Simulation summary

At the r²SCAN+rVV10 level, Gd2BiI2 (P-3m1, trigonal) shows a formation energy from the elements of -1.34 eV per atom.

At the rev-vdW-DF2 level, the (101) surface plane of NbTe3 (P21/m, monoclinic) shows a surface energy σ of 0.15 J/m^2.

According to HSEsol, CaMg15Te8S8 (C2, monoclinic) has a calculated fundamental gap including spin–orbit effects of 3.16 eV, a volumetric mass density of 3.17 g cm⁻³ and an E_compound − E_competing phases of 82 meV atom⁻¹.

At the r²SCAN level, cubic CaZrO3 shows a magnetic moment per atom of 0.00 μB per atom.

At the HSE level, Ba4Nb2WO12 (R-3m) shows a calculated energy gap of 4.09 eV.

At the GGA-PBEsol level, the (131) surface plane of ZrSi2 (Cmcm, orthorhombic) shows a surface energy σ of 1.77 J/m^2.

At the r²SCAN+rVV10 level, the (11-20) surface plane of Rb6OBr4 (R-3c, rhombohedral) shows an IP of 3.35 eV.

According to HSE, β-TaON (P21/c, monoclinic) has a magnetic moment per atom of 0.00 μB per atom.

When TaB (Cmcm) is measured, the work function is 2.89 eV. At the r²SCAN level, the (010) surface plane of CrB-type TaB shows a work function φ of 4.82 eV.

According to the study of adsorption in HSE06 (starting from r²SCAN's structures), the (110) surface plane of TaNb2Au (Ama2, orthorhombic) has a ΔE_H* (HSE06) of -1.19 eV, a CH3 adsorption energy (HSE06) of -0.25 eV and a HSE06 adsorption energy difference E_ads(H) − E_ads(CH3) of -0.94 eV.

At the r²SCAN level, SrGa2Te4 (Cccm, orthorhombic) shows an electron Fröhlich coupling constant α of 0.63, an E_b of the large electron polaron of 12.3 meV, an effective mass of the large electron polaron of 0.281 m_e, an optical dielectric constant entering the Fröhlich polaron model of 7.83, a static dielectric constant ε_0 in the Fröhlich polaron model of 12.2 and an average LO phonon energy of 19 meV.

According to r²SCAN+rVV10, the (510) surface plane of AgZn3InS5 (C2221, orthorhombic) has a surface energy σ of 0.61 J/m^2.

At the r²SCAN+rVV10 level, the (111) surface plane of half-Heusler ZrNiBi (spin polarization neglected) shows a surface energy σ of 1.14 J/m^2.

At the r²SCAN level, the (0001) surface plane of Pd12PtCu6 (R-3, rhombohedral) (remark: on (0001), next to Cu and Pd) shows a DFT-r2SCAN energy of side-by-side H2O dissociation products of -0.46 eV.

At the r²SCAN+rVV10 level, the (01-11) surface plane of Sc3Mg2Tc (P-3m1, trigonal) shows a work function φ of 3.34 eV.

According to r²SCAN, Hf5Sn2 (R-3m) (remark: the magnetic order is undecided) has a largest local moment of 0.29 Bohr magnetons, a magnetic polarization J of 0.00 T, a magnitude of the spin polarization at the Fermi level of 0.00 % and an energy of the lowest non-ferromagnetic order relative to the ferromagnetic state of -2 meV per magnetic atom.

According to r²SCAN+U+rVV10, the (010) surface plane of Na2Mn(SO4)2 (C2/c, monoclinic) has a surface energy σ of 0.56 J/m^2.

According to r²SCAN, the (010) surface plane of Sc3Se2S (Immm, orthorhombic) has a work function φ of 2.93 eV.

When Sr2Cu2CoO2Se2 (I4/mmm) is measured, the volume is 16.72 Å³/atom (298 K, diffraction). At the r²SCAN+rVV10 level, Sr2Cu2CoO2Se2 (I4/mmm, tetragonal) shows a volume per atom of 16.3 Å³ per atom.

According to r²SCAN, WFe3Al2 (Cmmm) has a largest local moment of 0.86 Bohr magnetons, a magnetic polarization J of 0.00 T, a magnitude of the spin polarization at the Fermi level of 0.00 % and an energy of the lowest non-ferromagnetic order relative to the ferromagnetic state of -5 meV per magnetic atom.

At the r²SCAN+rVV10 level, Sn5Se6 (C2/m, monoclinic) shows a Wulff shape elongation of 1.01, a flatness of the equilibrium crystal shape of 1.05, a percentage of total facet area from the dominant form in the equilibrium morphology of 26 %, an average surface energy γ_avg of the Wulff particle of 0.333 J/m^2, a formation energy ΔE_f for a 5 nm crystallite of -0.352 eV per atom and a particle sphericity from the Wulff construction of 0.95.

According to r²SCAN, the (112) surface plane of Mn2CoGe (Imm2, orthorhombic) has a surface energy σ of 1.20 J/m^2.

According to the study of a defect in HSE06 (with r²SCAN's lattice and size correction), Nb on Ti's site in Ca4ZrTi3Ge4O20 (P-1) has a donor ionisation energy E_C − E_D calculated with HSE06 of 0.74 eV and a depth of the deepest CTL from the closest band edge (HSE06 hybrid functional) of 0.74 eV.

According to r²SCAN+rVV10, K2CuCl5 (I4mm, tetragonal) has a formation energy from the elements of -1.46 eV per atom.

At the r²SCAN+rVV10 level, ordered ZnSe0.25S0.75 (P-43m, cubic) shows a bulk modulus B_0 of 78 GPa.

According to HSE06+D3, CuAlTe2 (I-42d, tetragonal) has a volume per atom of 26.3 Å³ per atom.

According to r²SCAN, Ba2BiIrO6 (R-3, rhombohedral) has a Wulff shape elongation of 1.04, a flatness of the equilibrium crystal shape of 1, a percentage of total facet area from the dominant form in the equilibrium morphology of 65 %, an average surface energy γ_avg of the Wulff particle of 0.60 J/m^2, a formation energy ΔE_f for a 5 nm crystallite of -1.827 eV per atom and a particle sphericity from the Wulff construction of 0.89.

At the r²SCAN+rVV10 level, Y6GaTe3S2 (C2/m, monoclinic) shows a formation energy from the elements of -1.72 eV per atom.

At the HSE level, Y6Bi17MoO36 (P1, triclinic) shows a calculated direct gap E_g^dir of 1.52 eV.

At the r²SCAN+rVV10 level, the (100) surface of BeInAlTe4 (I-4) shows a semilocal EA of 4.63 eV and an E_vac − E_VBM (semilocal DFT) of 5.98 eV.

In the lab, PtAl (P213) shows a density of 12.8 g/cm³ (X-ray). At the r²SCAN level, FeSi-type PtAl shows a volumetric mass density of 12.70 g cm⁻³, an E_compound − E_competing phases of -82 meV atom⁻¹, a cohesive energy (E_coh) of 5.75 eV per atom and a DOS at the Fermi level of 0.14 per eV per atom.

At the r²SCAN+rVV10 level, the (40-1) surface plane of Cd2Sn2SbP3 (C2, monoclinic) shows a surface energy σ of 0.73 J/m^2.